Calculated properties

Crystal  Symmetry  System  Theory  Remark  Result  experiment
ZnBe4O5  No. 4  -  HSE06  -  computed direct band gap 6.85 eV  -
Sr2CrO3Br  No. 129  -  r2SCAN+U+rVV10  -  formation energy per atom -2.76 eV/atom  -
dipotassium hexafluororhenate  No. 225  -  PBE  -  cell volume per atom 17.8 A^3/atom  K2ReF6 (P-3m1): volume = 15.34 Å³/atom (diffraction)
Ba3NiNb2O9  P-3m1  -  r2SCAN+U  -  computed direct band gap 3.50 eV  -
ThPt2Si2  No. 129  -  r²SCAN  -  crystal density 12.56 g/cm3; energy above the convex hull of competing phases -110 meV/atom; atomisation energy per atom 6.52 eV/atom; DOS at the Fermi level 0.29 per eV per atom  -
Y2NiAl4Ge2  No. 139  -  r²SCAN  -  magnetic moment per atom 0.00 μB per atom  -
orthorhombic silver aluminium oxide  -  -  r2SCANh  -  cell volume per atom 12.7 A^3/atom  volume = 12.73 Å³/atom (diffraction)
Tl3MnBr5  No. 63  -  r2SCAN+rVV10  -  magnetic moment per atom 0.00 μB per atom  -
KNaCdTe2  I-4m2  element: K  r2SCAN, harmonic  -  r2SCAN-calculated lowest optical vibrational frequency at Γ (minus sign for imaginary modes) 47 1/cm; highest Γ-point phonon frequency without LO-TO splitting (r2SCAN) 212 1/cm; lowest cell-doubling phonon frequency (r2SCAN, negative if imaginary) -2 1/cm; ω_max (r2SCAN) 220 1/cm  -
SbPO2Cl6  No. 12  -  r2SCAN+D4  -  crystal density 2.59 g/cm3; energy above the convex hull of competing phases -13 meV/atom  -
Cd2Al2Te5  No. 44  -  r²SCAN  -  cell volume per atom 34.0 A^3/atom  -
Fe3TiO6  No. 1  -  r2SCAN+U  the magnetic order is undecided  max. atomic moment 3.88 μB; μ_0M 0.00 T; FM stabilisation energy against the most favourable competing order -166 meV per magnetic atom  -
hexagonal GdPdAl  -  -  r²SCAN  -  elastic shear modulus 35 GPa; E-modulus 93 GPa  -
CuMnOF2  No. 12  -  r2SCAN+rVV10  -  cell volume per atom 12.3 A^3/atom  -
Sr3Ga2O5(OH)2  No. 12  spin-restricted  r2SCAN+rVV10  -  computed band gap 2.75 eV  -
ordered Ba0.5Sr0.5Te  No. 225  -  PBE  -  computed band gap 0.83 eV  -